Simulation summary

We ran r²SCAN on MnAg8Cu2 (C2/m) and found that its mean distance between the silver site and the 12 closest atoms is 2.845 Å.
When CoPtNi₂Cu₄ intermetallic (I4mm) is calculated with PET-OMat-S (machine-learned potential), the lowest optical-branch frequency at the BZ center (negative for an imaginary mode) is 104.1 cm⁻¹.
We ran PBEsol on Mg2Zn5S4Se3 (R3m) and found that its electron band mass is 0.15 m0.
When RuCuAl₄ intermetallic (P4/mmm) ((001) in-plane biaxial strain of +0.75%) is calculated with PBEsol, the density of states N(E) averaged over approximately E_F ± 0.2 eV is 0.451 states/eV per atom, the elastic strain energy is 0.801 meV atom⁻¹ and the average in-plane stress (σ_xx + σ_yy)/2 (tensile > 0) is 1.194 GPa.
We ran MEAM (force field) on NiCo₃ intermetallic (P4/mmm) and found that its C11 is 161.3 GPa, its C12 is 224.9 GPa, its C13 is 185.0 GPa, its C33 is 226.1 GPa and its C44 is 125.3 GPa.
We ran HSE06 on FeGeO₂ (P4/nmm) (remark: not the ground state) and found that its magnetic moment is 1.00 μB per atom.
We ran PBEsol on zinc tantalum oxide (ZnTa₂O₆) (C2) ((001) in-plane biaxial strain of +1.2%) and found that its calculated minimum vertical band gap is 3.921 eV. In the lab, unstrained ZnTa2O6 (Pbcn) shows a band gap of 4.36 eV.
When CrCo7 (P-6m2) is calculated with PBEsol (remark: doubtful), the incompressibility is 236 GPa.
We ran r²SCAN on YRu intermetallic (R3̄m) and found that its volumetric mass density is 7.755 g/cm³, its mean distance to the closest neighbouring atom is 2.831 Å, its lattice parameter a is 3.387 Å, its unit-cell edge length c is 12.28 Å and its closest interatomic contact involving ruthenium is 2.831 Å.
When ordered Mg₀.₈Cd₀.₂Se₀.₄Te₀.₆ (R3m) is calculated with PET-OMat-S (machine-learned potential) (remark: without LO-TO splitting), the highest-frequency Γ mode without LO–TO splitting is 299 cm⁻¹.
When As₂Se₃ (C2/m) (uniaxially strained by +1% along [010]) is calculated with PBE0, the calculated bandgap is 1.60 eV. In the lab, As2Se3 (P21/c) shows a band gap of 1.99 eV (an indirect gap, at 10 K, by electroabsorption, on a single crystal).
We ran LDA (VWN) on Ni2AuZn (P4/mmm) (at 5 GPa) and found that its magnetic moment is 0.00 μB per atom.
We ran HSE06+D3 on mercury iodide (HgI) (I4/mmm) and found that its calculated bandgap is 2.56 eV. Measurements on it find a band gap of 2.37 eV (at 300 K, by optical absorption, on a single crystal).
When manganese boride (Mn₃B₄) (Immm) ((100) in-plane biaxial strain of -1.6%) is calculated with PBEsol, the cell volume per atom is 7.6 Å3/atom. In experiments on unstrained Mn3B4 (Immm), the volume is 8.24 Å³/atom (diffraction).
We ran r²SCAN on Ga₄BAs₄Sb (R3m) (using the Ga₄BP₄Sb cell parameters) and found that its mean distance to the closest neighbouring atom is 2.322 Å and its mean distance between the arsenic site and the 4 closest atoms is 2.347 Å.
When barium strontium iodide (Ba₂SrI₆) (P6̄2m) is calculated with r2SCAN+D3(BJ), the direction-averaged hole mass m_h (harmonic mean) is 0.955 m0.
We ran SOGGA on ordered Cd₀.₆Mg₀.₄Se₀.₆Te₀.₄ (R3m) (at p = 4 GPa) and found that its cell volume per atom is 21.9 Å3/atom.
We ran HSE06 on In2O (P-3m1) (remark: doubtful: it includes the strain energy of another functional's geometry) and found that its formation enthalpy is -0.60 eV atom⁻¹.
We ran B1WC on platinum niobium sulfide (Pt₃Nb₂S₈) (P3̄m1) and found that its calculated bandgap is 2.42 eV.
We ran PET-OMat-S (machine-learned potential) on vanadium zirconium platinum sulfide (VZrPtS₆) (P3m1) (remark: doubtful: it includes the strain energy of another functional's geometry) and found that its formation enthalpy is -0.86 eV atom⁻¹.
When Fe₁₄CoIn intermetallic (Cmmm) is calculated with PET-OMat-S (machine-learned potential), the lowest optical-branch frequency at the BZ center (negative for an imaginary mode) is 82.13 cm⁻¹.
We ran HSEsol on Na2BaSiSe4 (I-42m) and found that its calculated bandgap is 3.12 eV.
When HfTi2PdNi3P4 (Pm) (+1% biaxial strain in the (001) plane) is calculated with r²SCAN, the cell volume per atom is 14.3 Å3/atom.
When barium bismuth oxide (Ba₂Bi₂O₅) (P2₁/c) is calculated with N12, the electron band mass is 0.63 m0.
We ran HSE06 on Ga3PAsSb (P3m1) and found that its calculated minimum vertical band gap is 0.312 eV.
When PtCu5Al4 (P3m1) (-3.6% biaxial strain in the (0001) plane, other dimensions held) is calculated with BLYP, the density of states N(E) averaged over approximately E_F ± 0.2 eV is 0.282 states/eV per atom.
We ran PET-OMat-S (machine-learned potential) on CdGaAsSe (R3m) (remark: without LO-TO splitting) and found that its highest-frequency Γ mode without LO–TO splitting is 231 cm⁻¹.
When copper lead fluoride (CuPbF₆) (P3̄) is calculated with r²SCAN, the volumetric mass density is 5.707 g/cm³, the mean distance to the closest neighbouring atom is 1.996 Å, the lattice parameter a is 5.110 Å and the unit-cell edge length c is 14.85 Å.
When AgSbF₄ (Pmn2₁) is calculated with PET-MAD-S 1.6 (machine-learned potential) (remark: doubtful: it relaxed to a cell whose proportions differ from the given one's by over 8%; without LO-TO splitting), the highest-frequency Γ mode without LO–TO splitting is 529 cm⁻¹.
We ran r²SCAN on Co₂PtAl₄ intermetallic (Imm2) and found that its density of states N(E) averaged over approximately E_F ± 0.2 eV is 0.439 states/eV per atom.
When Ge2Si7C3 (Cm) is calculated with optB88-vdW, the density of states N(E) averaged over approximately E_F ± 0.4 eV is 0.111 states/eV per atom.
We ran PBEsol on LaPd4Al2 (I4/mmm) and found that its density of states N(E) averaged over approximately E_F ± 0.2 eV is 0.462 states/eV per atom.